Calculations on BeCdNCl (P3m1) (at 5 GPa) with PBEsol yield a lattice parameter a of 3.507 Å, a lattice parameter c of 5.925 Å, a mass per unit volume of 4.495 g/cm^3, an average nearest-neighbor distance of 1.851 Å, a distance from cadmium to the closest atom in its first coordination shell of 2.127 Å and a maximum first-shell Cd–neighbour separation r_max of 2.127 Å.
Experiment gives RuO2 (P42/mnm) a volume of 10.46 Å³/atom (diffraction). Calculations on rutile RuO2 with MACE-MPA-0 (machine-learned potential) yield a V/N of 11.0 A^3/atom.
Calculations on YScN2 (P4/mmm) with PBE yield a lattice parameter a of 3.348 Å, a lattice parameter c of 4.720 Å, a mass per unit volume of 5.082 g/cm^3, an average nearest-neighbor distance of 2.360 Å, a distance from scandium to the closest atom in its first coordination shell of 2.360 Å and a maximum first-shell Sc–neighbour separation r_max of 2.367 Å.
Calculations on an isolated sheet of SnCuO2 (tin copper oxide) (uniaxial ε = -1.6% along the shortest lattice translation) with PBEsol (remark: doubtful) yield a work function Φ of 5.05 eV.
With SevenNet-l3i5 (machine-learned potential), we obtain for tetragonal Li-Ag-Tl compound LiAg2Tl (I4/mmm) a ΔEf of -0.12 eV per atom.
Calculations on tetragonal SnSi2 (tin silicide) (I4/mmm) with PBEsol yield a V/N of 18.7 A^3/atom.
With PBEsol, we obtain for Sc2AlN3 (Immm) a calculated direct band gap of 1.507 eV.
Calculations on an isolated sheet of GaTe (gallium telluride) (under an in-plane biaxial strain of +0.75%) with HSE06@PBE yield a calculated bandgap energy of 1.96 eV.
Calculations on triclinic Hf3ZrN4 (hafnium zirconium nitride) (P-1) (C2/m ordering, 42% unlike pairs) with PBEsol yield a lattice parameter a of 3.186 Å, a unit-cell parameter b of 5.516 Å, a lattice parameter c of 5.526 Å, a mass per unit volume of 12.39 g/cm^3 and an average nearest-neighbor distance of 2.238 Å.
Calculations on rhombohedral Li2TaNbO6 (lithium tantalum niobium oxide) (R-3) (at 6 GPa) with PBE yield a calculated bandgap energy of 2.97 eV.
As measured, unstrained Nb2O5 (C2/m) has a volume of 14.64 Å³/atom (diffraction). Calculations on R-Nb2O5 (ε_biax = +1% in the (001) plane) with PBE (remark: doubtful: the pseudopotential, basis or grid may have caused an error) yield a V/N of 14.5 A^3/atom.
Calculations on monoclinic SbB7N8 (Cm) (+1.5% uniaxial strain parallel to [010]) with PBE+D3(BJ) yield a lattice parameter a of 16.51 Å, a unit-cell parameter b of 2.597 Å, a lattice parameter c of 8.715 Å, a mass per unit volume of 2.796 g/cm^3, an average nearest-neighbor distance of 1.487 Å and a distance from boron to the closest atom in its first coordination shell of 1.429 Å.
Experimentally, Ti3Si0.5Al0.5C2 (alloy, P63/mmc) has a density of 4.35 g/cm³ (polycrystal, 298 K). With PBE, we obtain for Ti6AlSiC4 (P-6m2) a lattice parameter a of 3.078 Å, a lattice parameter c of 18.17 Å, a mass per unit volume of 4.348 g/cm^3, an average nearest-neighbor distance of 2.221 Å, a distance from carbon to the closest atom in its first coordination shell of 2.078 Å and a maximum first-shell C–neighbour separation r_max of 2.203 Å.
With r2SCAN, we obtain for wurtzite MgO (P63mc) (on the lattice of ZnO) a lowest zone-center optical phonon frequency (negative if imaginary) of 178.7 cm^-1.
With MACE-MPA-0 (machine-learned potential), we obtain for Sc2InAlO6 (R3) a bulk elastic modulus of 173 GPa.
With HSE06@PBE, we obtain for an isolated sheet of Sn3Se4S2 (uniaxial strain of +1% in the sheet plane, transverse to the shortest primitive vector) a calculated bandgap energy of 1.73 eV.
Calculations on trigonal Sn2GeSi5 (P3m1) with SevenNet-l3i5 (machine-learned potential) yield a bulk elastic modulus of 58 GPa.
Calculations on MnSbSe2I (C2/m) (+1.5% biaxial strain in the (001) plane) with PBE yield a maximum first-shell Se–neighbour separation r_max of 2.839 Å and a strain perpendicular to the (001) plane of -1.115 %.
Calculations on Au2In (I4/mmm) with PBEsol yield a V/N of 18.7 A^3/atom.
Calculations on alpha-W with PBEsol yield an electronic density of states near the Fermi level (within about 0.2 eV) of 0.458 states/eV per atom and an average electron speed at the Fermi level of 8.121 10⁵ m/s.
Calculations on infinite-layer CaCoO2 (P4/mmm) with r2SCAN yield an electronic density of states near the Fermi level (within about 0.2 eV) of 0.661 states/eV per atom, an average electron speed at the Fermi level of 2.996 10⁵ m/s, a spin polarization ratio near the Fermi energy of -78.00 % and a highest spin moment of any atom of 1.928 μB.
With GFN1-xTB (tight binding), we obtain for monoclinic GaB5N5P (Cm) a lowest zone-center optical phonon frequency (negative if imaginary) of -32.11 cm^-1.
In the lab, SrTiO3 (I4/mcm) shows a = 5.507, c = 7.796 Å (50 K). In the lab, SrTiO3 (Pm-3m) shows a density of 5.122 g/cm³ (293 K). Calculations on tetragonal SrTiO3 with PBE yield a lattice parameter a of 5.564 Å, a lattice parameter c of 7.900 Å, a mass per unit volume of 4.984 g/cm^3 and an average nearest-neighbor distance of 2.115 Å.
Calculations on MgZn2S2Se (P3m1) with HSE06@PBE yield a calculated direct band gap of 2.868 eV.
With SevenNet-0+D3(BJ) (machine-learned potential), we obtain for TaNbO5 (Pm) (+2.4% biaxial strain in the (010) plane) a V/N of 14.6 A^3/atom.
With PET-OMat-S (machine-learned potential), we obtain for monoclinic CuPdOSe (Cm) a bulk elastic modulus of 103 GPa.
With PBE0@PBE, we obtain for CSi3O8 (Fmm2) a calculated direct band gap of 7.944 eV.
Calculations on monoclinic NbW3S7Se (Cm) (+2% uniaxial strain parallel to [100]) with PBE+D3(BJ) yield a maximum first-shell W–neighbour separation r_max of 2.543 Å and a mean transverse normal strain of -0.183 %.
With revPBE, we obtain for trigonal SnSi2CGe2 (P3m1) a V/N of 20.4 A^3/atom.
With PBE, we obtain for rhombohedral Ru-Rh-Ni-Al compound Ru2RhNiAl4 (R-3m) a ΔEf of -0.80 eV per atom.
Calculations on monoclinic NaLiTaNbO6 (C2) (-1% uniaxial strain parallel to [001]) with PBE yield a V/N of 13.3 A^3/atom.
Calculations on rhombohedral Ag2CdMnCl6 (silver cadmium manganese chloride) (R3) with PBEsol yield a ΔEf of -0.81 eV per atom.